CaNi2Al3 [P6/mmm]
functional: r2SCAN+rVV10
energy of formation: -0.5 eV per atom

Cu2OF3 [P-1]
functional: r2SCAN
density: 5.05 g/cm³
energy above competing phases: 109 meV/atom
cohesive energy: 3.61 eV/atom

CaMgGe2O6 [C2/c]
functional: r2SCAN
mean electron mass: 0.41 electron masses

GaC2N3 [Cmcm]
functional: optB86b-vdW
net moment: 0.0 μB per atom

Er2NiGe6 [Amm2]
functional: r2SCAN
energy of formation: -0.5 eV per atom

AgTe2 [P-3m1]
functional: r2SCAN+rVV10
mean absorption of a small sphere in water from 700 to 1350 nm: 2.4 μm² per μm³
mean absorption of a small sphere in water from 400 to 700 nm: 13.2 μm² per μm³

NaNbSe2 [P63/mmc]
functional: PET-OMAD
rise of pressure for each kelvin at fixed volume and 300 K by a learned potential: 2.49 MPa/K

NaSbS2 [Pm]
functional: optB86b-vdW
volume: 24 Å³ per atom
measured: NaSbS2 (P-1): volume = 23.95 Å³/atom (diffraction)

ordered PdHg0.5Zn0.5 [I4/mmm]
functional: PBE
net moment: 0.0 μB per atom

MgPt(BO3)2 [R-3], temperature: 300, grain: 20
functional: r2SCAN
lattice thermal conductivity in its best direction at 300 K by the Boltzmann equation in r2SCAN: 32.35 W/(m K)
lattice thermal conductivity in its worst direction at 300 K by the Boltzmann equation in r2SCAN: 16.04 W/(m K)
ratio of the best direction's lattice thermal conductivity to the worst's at 300 K by the Boltzmann equation in r2SCAN: 2.02
mean lattice thermal conductivity with one isotope of each element at 300 K by the Boltzmann equation in r2SCAN: 27.64 W/(m K)
mean width of the phonons, as a share of their frequency, at 300 K by the Boltzmann equation in r2SCAN: 0.6 %
free path beyond which half of the heat is carried at 300 K by the Boltzmann equation in r2SCAN: 95.2 nm

TmTl7 [Fm-3m]
functional: r2SCAN
remark: 4f moments left out
net moment: 0.0 μB per atom

RbAgCdS2 [P21/c], temperature: 300
functional: Boltzmann equation in PET-MAD, on a structure that the potential relaxed and DFT didn't
share of the lattice thermal conductivity that is tunnelling between modes at 300 K by the Boltzmann equation in a learned potential: 42 %
share of the heat-carrying phonons' scattering that is by four-phonon collisions at 300 K by the Boltzmann equation in a learned potential: 16 %
free path beyond which half of the heat is carried at 300 K by the Boltzmann equation in a learned potential: 13.6 nm